Computed values

According to r2SCAN meta-GGA, Gd$_2$Cu$_2$In [P4/mbm, tetragonal] has a largest atomic moment of 7.17 μB, a magnetisation of 1.65 T, a size of the spin polarisation at Fermi level of 4 % and a lead of parallel spins over the best other order of 18 meV per magnetic atom. As measured, Gd2Cu2In (P4/mbm) has an ordered moment of 7 μB (for Gd, 2 K, saturation magnetisation per Gd).
At the r2SCAN+rVV10 level, La$_2$NiI [Pnma, orthorhombic] shows a largest atomic moment of 0.09 μB, a magnetisation of 0.04 T and a size of the spin polarisation at Fermi level of 9 %.